DFT results

With SCAN, we obtain for Sn2Ag2Au (space group Pmma) an average DOS within approximately ±0.2 eV of the Fermi level of 0.320 states/eV per atom.
Calculations on GeH4 (space group Cmcm) with DFT-LDA yield a volume of 7.5 Å3/atom.
Calculations on Hg4PbSSe4 (space group R3m) with DFT (PBEsol) yield an E_form of -0.17 eV atom⁻¹.
Calculations on BaC4O4 (space group I41/amd) with MS0 (remark: doubtful: it includes the strain energy of another functional's geometry) yield an E_form of -1.24 eV atom⁻¹.
With r2SCAN meta-GGA, we obtain for Mo8Ta (space group I4/mmm) (under 4.5 GPa) a lattice constant a of 9.455 angstrom, a c-axis length of 3.153 angstrom, a volumetric mass density of 11.18 g/cm³, a mean nearest-neighbor separation of 2.706 angstrom, a shortest Mo–neighbor distance in the first coordination shell of 2.681 angstrom and a longest Mo bond length in the first coordination shell of 2.754 angstrom.
When BiCrO3 (monoclinic distorted perovskite, C2/c) is measured, the band gap is 1.4 eV (powder, soft X-ray emission and absorption). With HSE06 hybrid DFT, we obtain for BiCrO3 (space group Pm-3m) (remark: not the ground state; doubtful) a computed VBM–CBM gap of 1.17 eV.
Measurements on SeO2 (P42/mbc) find a volume of 14.65 Å³/atom (173 K, diffraction). With BEEF-vdW, we obtain for SeO2 (space group P1) a volume of 18.3 Å3/atom.
Calculations on Nb2Al (space group I4/mmm) with OFR2 yield an average DOS within approximately ±0.2 eV of the Fermi level of 1.047 states/eV per atom and an avg. Fermi velocity v_F of 2.757 10⁵ m/s.
With DD-PBE0, we obtain for Cu2MgSiS2TeSe (space group Cm) (Cm ordering, 67% unlike pairs) a computed VBM–CBM gap of 1.82 eV.
With DFT (PBEsol), we obtain for Sc3LaS6 (space group Imm2) a hole conductivity effective mass (directional harmonic mean) of 0.542 m0.
As measured, WCaO4 (I41/a) has a formation enthalpy of -392.5 kcal/mol (298 K). Calculations on WCaO4 (space group R-3m) with r2SCAN meta-GGA yield an E_form of -2.62 eV atom⁻¹.
With DFT (PBEsol), we obtain for Ni4CuCo3 (space group Cm) a volume of 10.5 Å3/atom.
Calculations on PtSn3SSe7 (space group Cm) with rVV10 yield an E_form of -0.33 eV atom⁻¹.
With DFT (PBEsol), we obtain for PtN2 (space group Pa-3) (+1.6% biaxial strain in the (001) plane, other dimensions held) (remark: doubtful) a hole conductivity effective mass (directional harmonic mean) of 0.238 m0.
With HSE06 hybrid DFT, we obtain for Al3Cu2Ru (space group P-3m1) an E_form of -0.47 eV atom⁻¹.
Calculations on C3H9ClSn (space group P21/m) with HSE06+D3 (remark: doubtful) yield a hole conductivity effective mass (directional harmonic mean) of 3.525 m0.
With AM05, we obtain for Zn2Cu2Mg3P4 (space group P-3m1) (-1.6% axial strain in the [11-20] direction) a computed VBM–CBM gap of 0.00 eV.
In the lab, Ni3Te2 (P21/m) shows a volume of 17.41 Å³/atom (diffraction). With PET-OMAD-S (machine-learned potential), we obtain for Ni3Te2 (space group Cmcm) a volume of 16.1 Å3/atom.
With optB88-vdW, we obtain for Zn2BaO3 (space group Immm) a bulk modulus K of 119 GPa.
With r2SCAN meta-GGA, we obtain for Zr4NbCN4 (space group R3m) a lattice constant a of 3.243 angstrom, a c-axis length of 39.47 angstrom, a volumetric mass density of 7.288 g/cm³, a mean nearest-neighbor separation of 2.275 angstrom, a shortest Zr–neighbor distance in the first coordination shell of 2.266 angstrom and a longest Zr bond length in the first coordination shell of 2.331 angstrom.
In experiments on unstrained Mn3Ge (hexagonal, P63/mmc), the ordered moment is 2 μB (for Mn, neutron diffraction). With DFT (PBEsol), we obtain for Mn3Ge (space group Pm-3m) (strained +4.5% in shear between [001] and [110]) an average DOS within approximately ±0.2 eV of the Fermi level of 1.135 states/eV per atom, an avg. Fermi velocity v_F of 1.828 10⁵ m/s, a spin polarisation of the electronic states near the Fermi level of 62.26 %, a max. atomic spin moment m_s of 1.668 Bohr magnetons, a total energy per atom referenced to zero strain of 10.38 meV/atom and a shearing stress (τ) of 6.306 GPa.
With rVV10, we obtain for C6H4F4Cl2N2 (space group P-1) (remark: doubtful) an electron effective mass m* of 4.39 m0.
With MVS, we obtain for CO2 (space group P42/mnm) an electron effective mass m* of 0.70 m0.
With PET-OMat-S (machine-learned potential), we obtain for ordered Ba2Sn0.5Ge0.5Bi2 (space group Cm) an E_form of -0.66 eV atom⁻¹.